DFT results

## MoSSe (P6̄m2, hexagonal)
LDA results
hole effective mass (harmonic mean over directions): 0.774 m₀

## K4MgMn3F12 (Im-3m)
PBE+U results
maximum atom-resolved spin moment: 4.670 Bohr magnetons

## Ga₂Ge₂Se₅ (P3̄m1, trigonal)
LDA results
average DOS within approximately ±0.2 eV of the Fermi level: 0.214 states/eV per atom
elastic stiffness constant C11: 81.53 GPa
elastic stiffness constant C12: 65.60 GPa
elastic stiffness constant C13: 26.71 GPa
elastic stiffness constant C33: 54.89 GPa
elastic stiffness constant C44: 3.93 GPa

## Hf₃O₈W (P4̄m2, tetragonal)
PBEsol results
E_form: -2.99 eV per atom

## Mn3NCl3 (Pm-3m), on the lattice of Mg3NCl3
PBEsol results
average DOS within approximately ±0.2 eV of the Fermi level: 0.322 states/eV per atom
electron spin polarization in an energy window around EF: 4.71 %
maximum atom-resolved spin moment: 4.085 Bohr magnetons

## PtIrNi2Si4 (Pm)
PBEsol results
mass density: 9.641 g/cm3
avg. NN distance rNN: 2.345 angstrom
a-axis lattice constant: 5.277 angstrom
unit-cell parameter b: 3.473 angstrom
lattice parameter c: 5.799 angstrom
β (conventional cell): 90.27 degrees

## 4H-SeZn, (0001) plane strained biaxially by +3.6%, remaining dimensions unchanged
PBEsol results
remark: doubtful
average electronic part of the relative permittivity: 7.686
isotropically averaged refractive index n(λ → ∞): 2.772
experiment: unstrained SeZn (F-43m): electronic permittivity 5.9, refractive index 2.4 (at 2500 nm)

## In3GaAlSb5 (Cm), -1.5% biaxial strain in the (100) plane
PET-OMat-S+D3(BJ) (machine-learned potential) results
E(ε) − E(0): 3.619 meV atom⁻¹
average in-plane stress (tensile positive): -1.227 GPa

## Ge₅PbSi₄ (I4̄m2, tetragonal)
PBE results
volume: 23.9 Å³/atom

## Nb₂NiPtSi₂ (P2₁/m, monoclinic)
PBE results
volume: 14.6 Å³/atom

## Al₈TaTi₂W (Imm2, orthorhombic), uniaxial strain ∥ [100]: -0.75%
PBEsol results
average DOS within approximately ±0.4 eV of the Fermi level: 0.491 states/eV per atom
E(ε) − E(0): 0.450 meV atom⁻¹
axial stress under uniaxial loading (tensile positive): -1.171 GPa

## MgTi (R3̄m, rhombohedral)
PBE results
Fermi velocity averaged over the Fermi surface: 2.584 10⁵ m/s

## L10 GaTi
r2SCAN results
remark: without LO-TO splitting
ω_max(Γ): 269 cm^-1

## Cr₃Na₂O₈Ta (R3̄m, rhombohedral)
PBE+U results
a-axis lattice constant: 6.237 angstrom
lattice parameter c: 15.15 angstrom

## CsF₇K₂Mn₂ (I4/mmm, tetragonal)
PBE+U results
net magnetization: 0.00 μB per atom

## NiAs-type CuSn
PBE results
average DOS within approximately ±0.2 eV of the Fermi level: 0.333 states/eV per atom
Fermi velocity averaged over the Fermi surface: 11.08 10⁵ m/s
Drude ħω_p (rms average over x, y and z): 8.084 eV
Drude plasma frequency for light polarized in the basal plane: 8.371 eV
ħω_p,c: 7.477 eV
directionally averaged resistivity–mean free path product: 9.086 10⁻¹⁶ Ω m²

## AuInSb₂ (P3m1, trigonal)
PBE results
average DOS within approximately ±0.2 eV of the Fermi level: 0.537 states/eV per atom
Fermi velocity averaged over the Fermi surface: 6.418 10⁵ m/s
Hill-averaged shear modulus GH: 4.52 GPa
Hill-averaged Young's modulus: 13.09 GPa
elastic stiffness constant C11: 41.90 GPa
elastic stiffness constant C12: 38.37 GPa

## AgCd₂Sn₂ (I4₁/amd, tetragonal)
PBEsol results
mass density: 7.893 g/cm3
avg. NN distance rNN: 2.847 angstrom
a-axis lattice constant: 4.496 angstrom
lattice parameter c: 23.74 angstrom
average nearest-neighbor distance at the 12-coordinate Cd site: 3.292 angstrom

## AlGa₃N₂P₂ (Cm, monoclinic), uniaxial strain ∥ [010]: -0.8%
PBEsol results
average DOS within approximately ±0.2 eV of the Fermi level: 0.041 states/eV per atom
E(ε) − E(0): 0.603 meV atom⁻¹
axial stress under uniaxial loading (tensile positive): -1.465 GPa

## CMo (P3m1, trigonal), +3% (0001) biaxial strain
LDA results
average in-plane stress (tensile positive): 16.06 GPa

## Ba₂Bi₂Zn (Ibam, orthorhombic), -1.5% (010) biaxial strain
PBEsol+D3(BJ) results
remark: doubtful: the gap is so narrow that the bands may be crossed or inverted
calculated VBM–CBM gap: 0.11 eV

## InGa3Se2S2 (P3m1)
PET-OMat-S+D3(BJ) (machine-learned potential) results
frequency of the lowest Γ-point optical mode (negative values denote imaginary frequencies): 21.15 cm^-1

## Mo₂SSe₃, ultrathin sheet, uniaxial Δa/a0 = +4%, with a the shortest lattice vector
PBE results
remark: doubtful
ionization potential (IP): 5.34 eV

## GeSeSnTe, ultrathin sheet, in-plane uniaxial ε = -0.8%, ⊥ shortest lattice translation
HSE06@PBE results
remark: doubtful
E_vac − E_CBM: 3.00 eV